{"compound": "ilmenite-type SnTiO3", "space_group": "R-3", "method": "r²SCAN+rVV10", "bulk elastic modulus [GPa]": 44, "lab value": "bulk modulus 23 GPa (synchrotron powder diffraction in a diamond anvil cell to 19 GPa)"}
{"compound": "ZrNiO3", "space_group": "R-3", "method": "r²SCAN+U", "bulk elastic modulus [GPa]": 175}
{"compound": "layered perovskite Ti3La2Na2O10", "method": "DFT (r2SCAN)", "bulk elastic modulus [GPa]": 135}
{"compound": "AlPt4Ni3", "space_group": "I4/mmm", "method": "DFT (r2SCAN)", "bulk elastic modulus [GPa]": 222}
{"compound": "W3B2", "space_group": "Cmmm", "method": "DFT (PBEsol)", "bulk elastic modulus [GPa]": 351}
{"compound": "Zr2S3", "space_group": "C2/m", "method": "DFT (r2SCAN)", "bulk elastic modulus [GPa]": 84}
{"compound": "gold(III) phosphate", "space_group": "C2/c", "method": "DFT (r2SCAN)", "bulk elastic modulus [GPa]": 33}
{"compound": "Zn5Li2Si5O16", "space_group": "P1", "method": "r²SCAN+U", "bulk elastic modulus [GPa]": 65}
{"compound": "1T'-molybdenum ditelluride", "method": "r²SCAN+rVV10", "bulk elastic modulus [GPa]": 39, "lab value": "bulk modulus 24 GPa (1T' monoclinic, high-pressure XRD equation of state)"}
{"compound": "MgZr2Cu", "space_group": "P4mm", "method": "DFT (r2SCAN)", "bulk elastic modulus [GPa]": 77}
{"compound": "PaIr3", "space_group": "Pm-3m", "method": "DFT (r2SCAN)", "bulk elastic modulus [GPa]": 275}
{"compound": "Al2Ag2TeS3", "space_group": "C2", "method": "r²SCAN+rVV10", "bulk elastic modulus [GPa]": 63}
{"compound": "Fe5Ge2B", "space_group": "I4/mcm", "method": "DFT (r2SCAN)", "bulk elastic modulus [GPa]": 137}
{"compound": "Ga3Ca2Ge", "space_group": "Pmm2", "method": "r²SCAN+rVV10", "bulk elastic modulus [GPa]": 57}
{"compound": "TiTa2C3", "space_group": "Immm", "method": "DFT (PBEsol)", "bulk elastic modulus [GPa]": 320}
{"compound": "SrPt3ZnB", "space_group": "P6/mmm", "method": "DFT (r2SCAN)", "bulk elastic modulus [GPa]": 151}
{"compound": "HfTa2", "space_group": "P63/mmc", "method": "DFT (r2SCAN)", "bulk elastic modulus [GPa]": 163}
{"compound": "Ir3ZrMg2", "space_group": "Cmmm", "method": "DFT (PBEsol)", "bulk elastic modulus [GPa]": 176}
{"compound": "Bi8Ga15RuP8", "space_group": "C2", "method": "r²SCAN+rVV10", "bulk elastic modulus [GPa]": 64}
{"compound": "rhombohedral barium titanate", "method": "r²SCAN+rVV10", "bulk elastic modulus [GPa]": 125, "lab value": "bulk modulus 124 GPa (rhombohedral perovskite, 175 K, high-pressure neutron powder diffraction)"}
{"compound": "Na2ZnCl2F2", "space_group": "I4/mmm", "method": "r²SCAN+rVV10", "bulk elastic modulus [GPa]": 46}
{"compound": "Sn2La5Te2", "space_group": "Cmce", "method": "DFT (r2SCAN)", "bulk elastic modulus [GPa]": 50}
{"compound": "Nb4SnSr23O32", "space_group": "Cm", "method": "DFT (r2SCAN)", "bulk elastic modulus [GPa]": 89}
{"compound": "Sc5N4", "space_group": "C2/m", "method": "DFT (r2SCAN)", "bulk elastic modulus [GPa]": 170}
{"compound": "V7Ba8O22", "space_group": "C2/m", "method": "r²SCAN+U", "bulk elastic modulus [GPa]": 96}
{"compound": "GaZnNi", "space_group": "Pnma", "method": "DFT (r2SCAN)", "bulk elastic modulus [GPa]": 130}
{"compound": "ZnBe3Ti2", "space_group": "P63/mmc", "method": "DFT (r2SCAN)", "bulk elastic modulus [GPa]": 127}
{"compound": "Sb3AsTe6", "space_group": "P21/m", "method": "DFT (r2SCAN)", "bulk elastic modulus [GPa]": 16}
{"compound": "ordered Hg0.5Zn0.5Se", "space_group": "R3m", "method": "DFT (r2SCAN)", "bulk elastic modulus [GPa]": 56}
{"compound": "In15MnSe16S8", "space_group": "P1", "method": "r²SCAN+rVV10", "bulk elastic modulus [GPa]": 17}
{"compound": "GaNiGe", "space_group": "F-43m", "method": "DFT (r2SCAN)", "bulk elastic modulus [GPa]": 121}
{"compound": "BaZn2As2O8", "space_group": "P21/c", "method": "DFT (r2SCAN)", "bulk elastic modulus [GPa]": 55}